crystal & space group & system & method & remark & low-frequency dielectric constant & measured \\
\hline
monoclinic SnZn$_{2}$Cs$_{2}$Te$_{4}$ & C2/m & - & PBEsol & doubtful & 19.8 & - \\
Mg2Si2P3Bi & C2 & - & r2SCAN+D4 & doubtful & 12.2 & - \\
rhombohedral cadmium carbodiimide & R$\bar{3}$m & strained +1.2% in shear between [11$\bar{2}$0] and [1$\bar{1}$00] & r2SCAN & - & 11.1 & - \\
tetragonal Zn$_{2}$NaRbP$_{2}$ & P4mm & - & r2SCAN & doubtful & 14.6 & - \\
rhombohedral MgBa$_{2}$B$_{2}$O$_{6}$ & R$\bar{3}$m & - & r2SCAN+D4 & - & 11.1 & - \\
monoclinic RbSiH$_{2}$ & C2 & - & PBEsol & - & 5.9 & - \\
tetragonal InNaS$_{2}$ & I$\bar{4}$2d & - & PBEsol & - & 7.9 & - \\
CO2 & C2 & -3% biaxial strain in the (001) plane, other dimensions held & r2SCAN & - & 5.0 & unstrained CO2 (Pa-3): static permittivity = 2.12 (polycrystal, 96% dense, time-domain reflectometry) \\
orthorhombic lanthanum scandium oxide & - & -1.2% axial strain in the [010] direction & r2SCAN & - & 29.2 & unstrained LaScO3 (Pnma): static permittivity = 30 (298 K) \\
orthorhombic caesium calcium iodide & Cmcm & - & r2SCAN & - & 6.4 & - \\
hexagonal ScLuLa$_{2}$O$_{6}$ & P$\bar{6}$m2 & - & r2SCAN+D3(BJ)-ATM & - & 16.4 & - \\
Li2CdTiO4 & I-4 & - & r2SCAN & - & 8.0 & - \\
KAlSeTe & I212121 & - & PBEsol & - & 9.7 & - \\
orthorhombic Ba$_{4}$SeS$_{2}$Te & Pmmm & +1.5% axial strain in the [001] direction & r2SCAN+D3(BJ)-ATM & - & 15.8 & - \\
tetragonal ZnCu$_{2}$I$_{4}$ & I$\bar{4}$2m & - & r2SCAN & - & 6.6 & - \\
alpha-beryllium monoxide & - & -2% (10$\bar{1}$0) biaxial strain & PBEsol & - & 6.8 & unstrained BeO (P63mc): static permittivity = 6.4 (ceramic, 298 K) \\
ferroelectric lithium metatantalate & R3c & - & r2SCAN+D3(BJ)-ATM & - & 36.7 & static permittivity = 45 (single crystal) \\
monoclinic CdRuCaH$_{6}$ & Cm & - & r2SCAN & - & 20.5 & - \\
AcLu3O6 & Cm & - & PBEsol & - & 20.9 & - \\
Na2AgPO4 & I-42m & - & PBEsol & - & 6.0 & - \\
monoclinic YScO$_{3}$ & P2$_{1}$/m & - & PBEsol & - & 20.4 & YScO3 (amorphous): static permittivity = 17 (film) \\
cubic InLaF$_{6}$ & Fm$\bar{3}$m & +1% (001) biaxial strain & PBEsol & - & 6.3 & - \\
rhombohedral Rb$_{3}$TeO$_{3}$F$_{3}$ & R3 & - & PBEsol & - & 7.8 & - \\
triclinic NaHHfF$_{6}$ & P1 & - & PBEsol & - & 7.6 & - \\
rhombohedral InTl$_{2}$CsCl$_{6}$ & R3 & - & PBEsol & - & 9.3 & - \\
rhombohedral Ga$_{2}$MgSiO$_{6}$ & R3 & - & PBEsol & - & 12.5 & - \\
orthorhombic Cd$_{3}$MgSe$_{4}$ & Pmm2 & - & PBEsol & doubtful & 10.0 & - \\
rhombohedral NaCsH$_{2}$ & R3m & - & PBEsol+D4 & - & 11.4 & - \\
RbTaF6 & Fm-3m & +2% uniaxial strain along [001] & r2SCAN+D3(BJ)-ATM & - & 3.5 & - \\
NaLi2Au3C6 & R32 & - & PBEsol & - & 8.1 & - \\
orthorhombic CdMg$_{2}$S$_{2}$Se & Cmc2$_{1}$ & - & r2SCAN & - & 7.4 & - \\
InAsO4 & I-4 & - & PBEsol & - & 5.7 & - \\